YCu2Ga3 (space group P6/mmm, no. 191) | r²SCAN | basal-plane ρ_e-ph at 300 K: 17.13 uOhm cm | phonon-limited electrical resistivity ρ_c at 300 K: 15.32 uOhm cm | electron-phonon coupling strength λ: 0.371 | mean free path l_e of conduction electrons at 300 K: 10.11 nm
CaCo2Si2 (space group I4/mmm, no. 139), +1% [110] uniaxial strain | PBEsol (remark: without LO-TO splitting) | highest Γ-point phonon frequency: 399 1/cm
Ta3VN2 (space group P3m1, no. 156) | AM05 | heat of formation: -1.04 eV/atom
Rb3GaP2O8 (space group C2/m) | LDA | electron effective mass: 0.51 m_0
cadmium(II) oxide (space group P63/m, no. 176) | PET-OMAD-S (machine-learned potential) | lattice thermal conductivity at 300 K, averaged over x, y and z: 3.110 W/m-K | lattice thermal conductivity perpendicular to the c axis at 300 K: 2.221 W/m-K | c-axis κ_lat at 300 K: 4.888 W/m-K | Tr(κ_L)/3 at 300 K with zero isotopic mass variance: 3.148 W/m-K
Al2Se5 (space group I4/m, no. 87), ε_biax = -1% in the (001) plane | PBEsol+D3(BJ)-ATM | lowest optical phonon frequency at Γ (imaginary shown as negative): 98.98 1/cm | average electronic part of the relative permittivity: 11.69 | static refractive index n(0) averaged over directions: 3.420 | birefringence n_∥ − n_⊥ relative to the optic axis: -0.951
Sc2PBi (space group P63/mmc, no. 194), under 1.5 GPa pressure | SevenNet-0 (machine-learned potential) (remark: without LO-TO splitting) | highest Γ-point phonon frequency: 309 1/cm
Pb5Ge4Si3 (space group P3m1, no. 156) | PBEsol | D(E) averaged from about 0.4 eV below to about 0.4 eV above E_F: 0.322 states/eV per atom
BiAlTe3 (space group P21/m, no. 11) | SOGGA (remark: without LO-TO splitting) | highest Γ-point phonon frequency: 382 1/cm
Ga8As5Sb3 (space group R3m) | r²SCAN+D3(BJ)-ATM | calculated band gap: 0.00 eV
Cu2STe (space group P-4m2) | r²SCAN | basal-plane ρ_e-ph at 300 K: 18.04 uOhm cm | phonon-limited electrical resistivity ρ_c at 300 K: 36.78 uOhm cm | electron-phonon coupling strength λ: 0.418 | mean free path l_e of conduction electrons at 300 K: 7.328 nm
Ga4AlP2Sb3 (space group Cm) | PET-MAD-S 1.6 (machine-learned potential) | Debye temperature (elastic): 310.9 K
W2MoSi (space group Ama2, no. 40) | PET-MAD-S 1.6 (machine-learned potential) | lowest optical phonon frequency at Γ (imaginary shown as negative): 115.6 1/cm
dicopper trioxide (space group Fdd2, no. 43) | PBE0 (remark: doubtful) | calculated band gap: 2.19 eV
Rb4HFBr2 (space group P2/m) | PBEsol | Debye temperature (elastic): 158.6 K
RbScO2 (space group P4/nmm, no. 129), under 3 GPa pressure | LDA | average electronic part of the relative permittivity: 3.411 | static refractive index n(0) averaged over directions: 1.847 | birefringence n_∥ − n_⊥ relative to the optic axis: 0.061
MgNi2Al (space group Fm-3m, no. 225) | r²SCAN | average volume per atom: 12.5 Å^3/atom
Mg2GeSiN4 (space group I-4, no. 82) | AK13 | electron effective mass: 0.38 m_0
chalcopyrite CuAlS2 (space group I-42d), -3% biaxial strain in the (110) plane | HSE06 | average volume per atom: 18.0 Å^3/atom; vs lab value: unstrained CuAlS2 (I-42d): volume 18.57 Å³/atom (diffraction)
Mg2SSe (space group R-3m, no. 166), ε_biax = -1% in the (0001) plane | r²SCAN | lattice strain perpendicular to the (0001) planes: 0.512 %
Pb4SeS2Te (space group Cmmm, no. 65) | LDA | Debye temperature (elastic): 220.8 K
K2YO6Br (space group Fm-3m, no. 225) | BLYP | polycrystalline shear modulus in the Voigt-Reuss-Hill approximation: 67.47 GPa | VRH-averaged elastic modulus E: 164.9 GPa | single-crystal elastic constant C11: 201.8 GPa | single-crystal elastic constant C12: 47.23 GPa | single-crystal elastic constant C44: 61.62 GPa | Poisson's ratio (Voigt–Reuss–Hill average): 0.222
Mn2RhIn (space group F-43m, no. 216) | HSE06 (remark: not the ground state) | calculated band gap: 0.00 eV
Rb2CdSnCl6 (space group R-3, no. 148) | LDA | heat of formation: -1.60 eV/atom